DFT results

SnSi7Ge8 (Pm), +1% biaxial strain in the (100) plane; PBEsol; V/N: 22.3 A^3/atom
Co3Fe (C2/m, #12); PBEsol; V/N: 10.6 A^3/atom
CsCl-type HfCo; PET-OMat-S (machine-learned potential) (remark: not the ground state); V/N: 15.7 A^3/atom; vs measured: volume 15.84 Å³/atom (diffraction)
MnZn4 (Im-3m, #229), [001] axis strained uniaxially by +1%; PET-OMat-S (machine-learned potential) (remark: not the ground state); V/N: 19.2 A^3/atom
NbW2Mo (P2/m, #10), biaxially strained by +2% in the (001) plane; PBE; V/N: 16.9 A^3/atom
LiPtAl2 (Fm-3m); WC; V/N: 13.9 A^3/atom; vs measured: volume 13.44 Å³/atom (diffraction)
KLuAg8Sb4 (C2/m), at 4.5 GPa; PET-OMAD-S (machine-learned potential); V/N: 20.1 A^3/atom
SnSi2O6 (C222, #21), [010] axis strained uniaxially by +2%; LDA; V/N: 15.8 A^3/atom
RbLuAsI (R3m, #160); PBEsol; V/N: 32.9 A^3/atom
AlN (P6_3/mmc, #194), optimized from the NiAs prototype; rev-vdW-DF2; V/N: 8.6 A^3/atom; vs measured: AlN (P63mc): volume 10.43 Å³/atom (diffraction)
CdMnS2 (R3m, #160); LDA (remark: not the ground state); V/N: 22.3 A^3/atom
Hf2TiVO8 (Cm, #8); r²SCAN; V/N: 13.0 A^3/atom
FeCoPd2 (I-4m2, #119); EAM (force field); V/N: 13.2 A^3/atom
IrSeTe (Pmn2_1, #31); PBE; V/N: 22.3 A^3/atom
Ag3Cu3Sn2 (P-6m2, #187), [1-100] axis strained uniaxially by +1.2%; r²SCAN; V/N: 16.7 A^3/atom
calcite-type ScBO3 (R-3c, #167), biaxially strained by +2% in the (11-20) plane; CHGNet 0.3.0 (machine-learned potential); V/N: 10.5 A^3/atom; vs measured: unstrained ScBO3 (R-3c): volume 9.93 Å³/atom (diffraction)